DFT results

Within r2SCAN, Ni<sub>2</sub>TaTe<sub>2</sub> in Pnma (c > a > b) (remark: without dispersion, so weakly bound layers or chains may lie too far apart) is found to have a lattice parameter along the a axis of 6.442 angstrom, a b lattice parameter of 3.573 angstrom and a c-axis length of 18.037 angstrom. Experimentally, it has a = 6.488, b = 3.566, c = 17.014 Å (diffraction, on the paper's own axes). Within r2SCAN, wurtzite AlN with In on 33.3% of the cation sites ((0001) film at -1% biaxial strain, one quasi-random Al32In16N48 cell) (remark: not checked against measurements) is found to have a unit-cell edge length a of 3.215 angstrom and a unit-cell parameter c of 5.266 angstrom. Cu<sub>2</sub>ZrP<sub>2</sub> in P-3m1 was studied in r2SCAN, where its lattice parameter along the a axis equals 3.800 angstrom and its c-axis length equals 6.158 angstrom. Mg/V co-doped zinc-blende AlN (16.7% Mg and 8.33% V, as fractions of cation sites) (zero pressure, one Al<sub>36</sub>Mg<sub>8</sub>V<sub>4</sub>N<sub>48</sub> SQS) was studied in LDA (remark: not checked against measurements), where its unit-cell edge length a equals 4.400 angstrom. polar orthorhombic (Pca2_1) Hf<sub>0.5</sub>Zr<sub>0.5</sub>O<sub>2</sub>, Al on 12.5% of cation sites, Ce on 6.25% of cation sites, compensating O vacancies on 3.12% of O sites (zero pressure, one Hf<sub>13</sub>Zr<sub>13</sub>Al<sub>4</sub>Ce<sub>2</sub>O<sub>62</sub> SQS) was studied in r2SCAN+rVV10 (remark: not checked against measurements), where its unit-cell edge length a equals 5.249 angstrom, its b lattice parameter equals 4.996 angstrom and its unit-cell parameter c equals 5.073 angstrom. Zn/Mo co-doped zinc-blende AlN (12.5% Zn and 4.17% Mo, as fractions of cation sites) (zero pressure, one Al<sub>40</sub>Zn<sub>6</sub>Mo<sub>2</sub>N<sub>48</sub> SQS) was studied in r2SCAN (remark: not checked against measurements), where its unit-cell edge length a equals 4.417 angstrom. Within r2SCAN+rVV10, CaTiO<sub>3</sub> in its perovskite form ((001) epilayer on LaNiO<sub>3</sub> with no strain relaxation, P21/m structure, pseudocubic coordinates with a ≤ b) (remark: not checked against measurements) is found to have a unit-cell edge length a of 3.806 angstrom, a b-axis lattice constant of 3.806 angstrom, a c-axis length of 3.813 angstrom, a volume per f.u. of 55.23 Å³, a mean interoctahedral B–X–B bond angle of 154.3 deg and a maximum deviation from 90° of the angles between lattice vectors of 0.9 deg. Within PBEsol, beryllium-doped ZrO<sub>2</sub> in the polar Pca2_1 phase, Be on 3.12% of cation sites with compensating V_O on 1.56% of O sites ((111) film, 0% epitaxial strain, one Zr<sub>31</sub>BeO<sub>63</sub> SQS supercell) (remark: not checked against measurements) is found to have a unit-cell edge length a of 5.260 angstrom, a b lattice parameter of 5.066 angstrom and a unit-cell parameter c of 5.052 angstrom. Within PBEsol, wurtzite AlN containing 8.33 at.% yttrium relative to total cations ((0001) film, -1% epitaxial strain, one Al<sub>44</sub>Y<sub>4</sub>N<sub>48</sub> SQS supercell) (remark: not checked against measurements) is found to have a unit-cell edge length a of 3.142 angstrom and a unit-cell parameter c of 5.062 angstrom. Within LDA, wurtzite GaN with Sc on 25% of the cation sites, with the dopants filling whole columns along c (stress-free, Ga36Sc12N48 cell) is found to have a unit-cell edge length a of 3.239 angstrom and a unit-cell parameter c of 5.148 angstrom. Within r2SCAN+rVV10, wurtzite Al<sub>0.75</sub>Sc<sub>0.25</sub>N containing 8.33 at.% gallium relative to total cations ((0001) film, +3% epitaxial strain, one Al<sub>32</sub>Sc<sub>12</sub>Ga<sub>4</sub>N<sub>48</sub> SQS supercell) (remark: not checked against measurements) is found to have a unit-cell edge length a of 3.320 angstrom and a unit-cell parameter c of 4.857 angstrom. erbium-doped HfO<sub>2</sub> in the polar Pca2_1 phase, Er on 18.8% of cation sites with compensating V_O on 4.69% of O sites (zero pressure, one Hf<sub>26</sub>Er<sub>6</sub>O<sub>61</sub> SQS) was studied in r2SCAN (remark: not checked against measurements; the polar phase is strongly distorted), where its unit-cell edge length a equals 5.219 angstrom, its b lattice parameter equals 5.103 angstrom and its unit-cell parameter c equals 5.128 angstrom. Within r2SCAN+rVV10, scandium-doped ZrO<sub>2</sub> in the polar Pca2_1 phase, Sc on 6.25% of cation sites with compensating V_O on 1.56% of O sites ((001) film, -2% epitaxial strain, one Zr<sub>30</sub>Sc<sub>2</sub>O<sub>63</sub> SQS supercell) (remark: not checked against measurements) is found to have a unit-cell edge length a of 5.155 angstrom, a b lattice parameter of 4.959 angstrom and a unit-cell parameter c of 5.162 angstrom. Within r2SCAN+rVV10, polar orthorhombic (Pca21) Hf<sub>0.5</sub>Zr<sub>0.5</sub>O<sub>2</sub> with Ti on 6.25% of the cation sites ((111) film, -3% epitaxial strain, one Hf<sub>15</sub>Zr<sub>15</sub>Ti<sub>2</sub>O<sub>64</sub> SQS supercell) (remark: not checked against measurements) is found to have a unit-cell edge length a of 5.169 angstrom, a b lattice parameter of 4.968 angstrom and a unit-cell parameter c of 4.999 angstrom. CaTiO<sub>3</sub> in its perovskite form ((001) layer, -2% equibiaxial strain, Pm space group, pc axes a ≤ b) was studied in LDA (remark: not checked against measurements), where its unit-cell edge length a equals 3.692 angstrom, its b-axis lattice constant equals 3.692 angstrom, its c-axis length equals 3.835 angstrom, its volume per f.u. equals 52.26 Å³, its mean interoctahedral B–X–B bond angle equals 152.1 deg and its maximum deviation from 90° of the angles between lattice vectors equals 1.1 deg. Within PBEsol, Al<sub>0.75</sub>Sc<sub>0.25</sub>N in the sodium chloride structure with Mg occupying 12.5% of the cation positions and 4.17% of the N positions left vacant to balance the charge (zero pressure, one Al<sub>30</sub>Sc<sub>12</sub>Mg<sub>6</sub>N<sub>46</sub> SQS) (remark: not checked against measurements) is found to have a unit-cell edge length a of 4.216 angstrom. ScGe<sub>2</sub> in Cmcm was studied in RPBE, where its lattice parameter along the a axis equals 3.9515 angstrom, its b lattice parameter equals 15.087 angstrom and its c-axis length equals 3.8572 angstrom. layered hexagonal GaN alloyed with Gd (16.7% of the cation sublattice), flat layers imposed (zero pressure, one Ga<sub>40</sub>Gd<sub>8</sub>N<sub>48</sub> SQS) was studied in r2SCAN (remark: not checked against measurements), where its unit-cell edge length a equals 3.424 angstrom and its unit-cell parameter c equals 4.854 angstrom. an anatase cell of 8 TiO<sub>2</sub> units with erbium replacing 1 of the titanium atoms and 1 H in the interstices (stress-free Cm phase, most stable arrangement tested, ideal anatase frame with a ≤ b) was studied in r2SCAN+rVV10 (remark: not checked against measurements), where its unit-cell edge length a equals 3.774 angstrom, its b-axis lattice constant equals 3.815 angstrom, its c-axis length equals 9.994 angstrom, its volume per f.u. equals 35.97 Å³ and its maximum deviation from 90° of the angles between lattice vectors equals 0.3 deg. Within r2SCAN, PbCdLi<sub>2</sub> in F-43m (remark: the lattice has imaginary phonons at 295 K in one or more functionals) is found to have a lattice parameter along the a axis of 6.918 angstrom. When it is measured, a = 6.837 Å (diffraction). Within PBEsol, rutile TiO<sub>2</sub> with 1 Ti replaced by Al and 1 O by F in a supercell of 8 formula units ((110) film with in-plane lattice fixed to IrO<sub>2</sub>, most favorable arrangement found, space group Cm, No. 8, a ≤ b in the ideal rutile frame) (remark: not checked against measurements) is found to have a unit-cell edge length a of 4.475 angstrom, a b-axis lattice constant of 4.475 angstrom, a c-axis length of 3.154 angstrom, a volume per f.u. of 31.58 Å³ and a maximum deviation from 90° of the angles between lattice vectors of 1.0 deg. layered hexagonal (held flat) AlN with Zn on 8.33% of the cation sites and Si on 8.33% of the cation sites (stress-free, one quasi-random Al40Zn4Si4N48 cell) was studied in PBEsol (remark: not checked against measurements), where its unit-cell edge length a equals 3.294 angstrom and its unit-cell parameter c equals 4.182 angstrom. Within r2SCAN+rVV10, the (11-20) 180° domain wall in wurtzite Al<sub>0.583</sub>Y<sub>0.417</sub>N (armchair-type inversion domain boundary, one disorder realization with 240 sites) is found to have a lattice parameter a of a single domain of 3.420 angstrom and a single-domain lattice parameter c of 5.166 angstrom. Within r2SCAN+rVV10, zinc- and titanium-codoped wurtzite GaN, with 8.33% and 8.33% of cation sites occupied, respectively ((0001) film, +2% epitaxial strain, one Ga<sub>40</sub>Zn<sub>4</sub>Ti<sub>4</sub>N<sub>48</sub> SQS supercell) (remark: not checked against measurements) is found to have a unit-cell edge length a of 3.260 angstrom and a unit-cell parameter c of 5.112 angstrom. Within LDA, rutile TiO<sub>2</sub> with 1 Ti replaced by Y and 1 by P in a supercell of 8 formula units (lowest-energy arrangement identified, zero stress, space group P1, ideal rutile cell setting with a ≤ b) (remark: not checked against measurements) is found to have a unit-cell edge length a of 4.571 angstrom, a b-axis lattice constant of 4.702 angstrom, a c-axis length of 2.988 angstrom, a volume per f.u. of 32.07 Å³ and a maximum deviation from 90° of the angles between lattice vectors of 2.0 deg. wurtzite GaN containing 33.3 at.% lanthanum relative to total cations ((0001) film, 0% epitaxial strain, one Ga<sub>32</sub>La<sub>16</sub>N<sub>48</sub> SQS supercell) was studied in LDA (remark: not checked against measurements), where its unit-cell edge length a equals 3.394 angstrom and its unit-cell parameter c equals 5.466 angstrom. Within PBEsol, the anatase polymorph of TiO<sub>2</sub> with 1 O-site vacancy and substitution of 1 Ti by Zn per 12 formula units (stress-free Cm phase, most stable arrangement tested, ideal anatase frame with a ≤ b) (remark: not checked against measurements) is found to have a unit-cell edge length a of 3.721 angstrom, a b-axis lattice constant of 3.812 angstrom, a c-axis length of 9.817 angstrom, a volume per f.u. of 34.81 Å³ and a maximum deviation from 90° of the angles between lattice vectors of 0.7 deg. Within LDA, perovskite SrTiO3 with 1 La for Sr and 1 Al for Ti in 4 formula units (lowest arrangement found, (001) film clamped to the lattice of LaNiO3, space group P2, pseudocubic axes a ≤ b) (remark: not checked against measurements; for one orientation of the dopants) is found to have a unit-cell edge length a of 3.759 angstrom, a b-axis lattice constant of 3.759 angstrom, a c-axis length of 3.898 angstrom, a volume per f.u. of 55.07 Å³ and a mean interoctahedral B–X–B bond angle of 170.0 deg. polar orthorhombic (Pca21) Hf0.5Zr0.5O2 with Ge on 3.12% of the cation sites and uncompensated vacancies on 3.12% of the O sites (stress-free, one quasi-random Zr16Hf15GeO62 cell) was studied in LDA (remark: not checked against measurements), where its unit-cell edge length a equals 5.204 angstrom, its b lattice parameter equals 4.990 angstrom and its unit-cell parameter c equals 5.023 angstrom. Within r2SCAN+rVV10, perovskite CaTiO3 with 6 Y for Ca and 6 Al for Ti in 8 formula units (one quasi-random cell, stress-free, space group Pm, pseudocubic axes a ≤ b ≤ c) (remark: not checked against measurements) is found to have a unit-cell edge length a of 3.712 angstrom, a b-axis lattice constant of 3.729 angstrom, a c-axis length of 3.737 angstrom and a volume per f.u. of 51.71 Å³. polar orthorhombic (Pca21) HfO<sub>2</sub> with Sn on 25% of the cation sites (zero pressure, one Hf<sub>24</sub>Sn<sub>8</sub>O<sub>64</sub> SQS) was studied in PBEsol (remark: not checked against measurements), where its unit-cell edge length a equals 5.268 angstrom, its b lattice parameter equals 5.013 angstrom and its unit-cell parameter c equals 5.062 angstrom. Ca2SnGe2 in P4/mbm was studied in r2SCAN, where its lattice parameter along the a axis equals 7.418 angstrom and its c-axis length equals 4.448 angstrom. When it is measured, a = 7.486, c = 4.456 Å (diffraction structure refinement).